DFT results

| Formula | Symmetry | System | lab value | Theory | Remark | Atomic volume [Å^3/atom] |
|---|---|---|---|---|---|---|
| monoclinic Ga₃AlPAs₃ | Cm | +2.4% biaxial strain in the (010) plane | - | GGA-PBEsol | - | 22.9 |
| AlB2-type HfB2 | P6/mmm | - | volume 9.90 Å³/atom (diffraction) | PET-OMAD-S (machine-learned potential) | - | 9.8 |
| cubic Ba₂SnTiO₆ | Fm3̄m | at 5 GPa | - | GGA-PBE | - | 13.3 |
| monoclinic Zr₃Si₃N₈ | C2 | - | - | GGA-PBEsol | - | 11.8 |
| W3MoS8 | P-6m2 | - | - | GFN1-xTB (tight binding) | doubtful: it relaxed to a cell whose proportions differ from the given one's by over 8% | 17.1 |
| monoclinic InGa₃O₆ | Cm | -1% biaxial strain in the (010) plane | - | GGA-PBEsol | - | 11.3 |
| monoclinic Y₆ScGaN₈ | C2/m | +3% uniaxial strain along [010] | - | GGA-PBEsol | - | 13.5 |
| monoclinic TaNbP₄ | Cm | +1.5% uniaxial strain along [100] | - | GGA-PBE | - | 16.2 |
| rhombohedral InGaAsSb | R3m | - | - | PET-OMat-S (machine-learned potential) | - | 29.8 |
| hexagonal Hf₃Ti₂Si₃ | P6₃/mcm | - | - | PET-OMAD-S (machine-learned potential) | - | 16.7 |
| wurtzite InP | P63mc | -1.6% uniaxial strain along [1-100] | unstrained InP (F-43m): volume 25.27 Å³/atom (diffraction) | SevenNet-l3i5 (machine-learned potential) | - | 26.2 |
| monoclinic Ni₃Sn₃Sb | Cm | +1% biaxial strain in the (100) plane | - | GGA-PBE | - | 18.6 |
| orthorhombic BaPbSn₂O₆ | Amm2 | +0.8% biaxial strain in the (001) plane | - | PET-OMat-S (machine-learned potential) | - | 14.7 |
| monoclinic indium(III) iodide | P2₁/c | - | - | LDA | - | 40.0 |
| KSbS2 | R-3m | - | - | TPSS | - | 26.5 |
| trigonal ZrTi₃S₄Se₄ | P3m1 | - | - | rev-vdW-DF2 | - | 21.4 |